Simulation summary

Crystal & Symmetry & Case & experiment & Method & Remark & Result \\
\hline
GaP & - & neutral Ga-site vacancy (V_Ga), 32-atom cell, Ga-rich growth conditions & - & r2SCAN+D3(BJ) & doubtful: it includes the strain energy of another functional's geometry & E_f 4.84 eV \\
CsCl-type RuSi & Pm-3m & (110) surface, 10.2 Å slab & bulk RuSi (P213): band gap = 0.31 eV (activated resistivity) & DFT-r2SCAN & - & calculated band gap 0.00 eV \\
awaruite (Ni3Fe) & - & - & saturation moment per atom = 1.2 μB (Cu3Au type, ordered, approximate) & revPBE & - & net magnetization 1.20 μB per atom \\
trigonal Si2CGe & P3m1 & (11-20) surface, 6.8 Å slab & - & DFT (LDA) & - & electron affinity 4.57 eV \\
hexagonal ordered Ta0.5Nb0.5C & P-6m2 & (11-20) surface, 5.5 Å slab & - & PBEsol+SOC & - & electron work function 4.11 eV \\
PbFCl-type BaHCl & - & (100) surface, 10.9 Å slab & - & revTPSS & doubtful: it includes the strain energy of another functional's geometry & surface formation energy 0.46 J/m2 \\
trigonal ordered Sn0.25Si0.75C & P3m1 & - & - & DFT-PBEsol & - & lattice parameter a 3.200 Å; length of lattice vector c 10.55 Å; theoretical density 4.455 g/cm^3; ⟨d_NN⟩ 1.911 Å; shortest interatomic distance d_min 1.856 Å \\
rhombohedral Y2O3 & R-3c & (0001) surface, 12.7 Å slab & - & DFT-PBEsol & - & valence band maximum below the vacuum level 3.49 eV \\
tetragonal Fe2Pt3Ni3 & P4mm & Au atom occupying a Ni lattice site (Au_Ni) (next to 4 Fe, 6 Ni and 2 Pt), 8.33% Au-doped & - & vdW-DF-cx & - & density of states N(E) averaged over approximately E_F ± 0.4 eV 0.960 states/eV per atom; spin polarisation of the electronic states near the Fermi level -50.28 %; net magnetic moment of the simulation cell (spin only) 36.07 Bohr magnetons; largest atomic spin magnetic moment 3.095 Bohr magnetons \\
rhombohedral ordered Ge0.5Si0.5CrSe3 & R3 & - & - & rVV10 & - & cell volume per atom 22.9 Å3/atom \\
cubic SrCaOsH6 & F-43m & - & - & r2SCAN+SOC & - & electron effective mass m* 0.75 m_0 \\
monoclinic Au3CuSn4 & C2/m & (100) surface, 5.4 Å slab & - & DFT-PBEsol & - & electron work function 4.56 eV \\